DFT results

r²SCAN run on hexagonal disodium oxide (No. 194) finished: volume = 22.1 Å³ per atom [measured: Na2O (Fm-3m): volume 14.25 Å³/atom (diffraction)]
r²SCAN run on cubic TaBiBa2O6 (No. 225) (remark: doubtful: it includes the strain energy of another functional's geometry) finished: energy of formation = -2.79 eV per atom
r²SCAN run on K3LuH2F4 (C2/m) finished: volume = 18.9 Å³ per atom
r²SCAN run on rhombohedral YFO (No. 167) finished: energy of formation = -2.72 eV per atom
r²SCAN run on tetragonal GaHg2NaO4 (No. 121) finished: hole mass (harmonic mean over directions) = 0.324 m_e
MN12-SX run on alpha-niobium(IV) oxide (No. 88), shear strain of +3.6% between the [001] and [110] directions finished: theoretical smallest direct gap = 1.776 eV
GGA-PBEsol run on B19 PtTi (No. 51), uniaxial ε_[010] = +4.5%, ε⊥ = 0 finished: reflectance at 589 nm = 49.89 %, refractive index at 589 nm = 3.457, extinction coefficient at 589 nm = 2.780, refractive index at 193 nm = 1.384, extinction coefficient at 193 nm = 2.448
PBEsol+DMFT run on MnTaNb (P3m1) finished: largest lasting moment of a d shell in the paramagnet = 0.224 μB, largest instantaneous moment of a d shell = 2.051 μB, mass enhancement of the quasiparticles = 1.214
GGA-PBEsol run on PtMn (P4/mmm) (remark: doubtful: the run may have ended in a false, metastable or unconverged electronic or spin state) finished: density of states within about 0.4 eV of the Fermi level = 0.631 states/eV per atom
MS-PBEl run on cubic Ag3Li (No. 221) (remark: doubtful) finished: density of states within about 0.2 eV of the Fermi level = 0.272 states/eV per atom
SCAN run on KIrS2 (P63/mmc) finished: hole mass (harmonic mean over directions) = 0.912 m_e
GGA-PBEsol run on rhombohedral HgLaSbS (No. 166) finished: volume = 27.9 Å³ per atom
GGA-PBEsol run on Co21Ga2B6 (Fm-3m) finished: net moment = 0.71 μB per atom
OFR2 run on Nb3B2 (P4/mbm), +1% uniaxial strain along [110] finished: theoretical band gap = 0.00 eV [measured: unstrained Nb3B2 (P4/mbm): band gap 0 eV (metallic, no gap)]
HSE06 run on trigonal disilicon tritelluride (No. 162), shear strain of +2.25% between the [1-100] and [11-20] directions finished: density of states within about 0.2 eV of the Fermi level = 0.306 states/eV per atom
HSEsol run on ZrSn2S6, 2D slab finished: theoretical band gap = 1.77 eV
LDA run on tetragonal CrPbS2 (No. 129) finished: volume = 20.1 Å³ per atom
MACE-MPA-0 (machine-learned potential) run on tetragonal Cu3AgPd2 (No. 139), 67% unlike-species pairs, I4/mmm ordering finished: volume = 14.2 Å³ per atom
LDA run on cubic iridium(IV) selenide (No. 205) finished: bulk modulus = 158 GPa
HSE06 run on trigonal Pb3Mg3Se5Te (No. 156), constrained to the Mg3Hg3Se5Te lattice finished: theoretical band gap = 1.01 eV
SevenNet-0 (machine-learned potential) run on Ru2CuAl4 (R-3m) (remark: without LO-TO splitting) finished: top optical phonon = 317 cm⁻¹
r²SCAN run on monoclinic IrSbTe (No. 14) finished: volume = 23.2 Å³ per atom
GGA-PBEsol run on monoclinic BiHg3I3 (No. 6), [010] axis strained uniaxially by -3% finished: volume = 38.6 Å³ per atom
GGA-PBEsol run on tetragonal Sc4AsTe4 (No. 87) finished: energy of formation = -1.21 eV per atom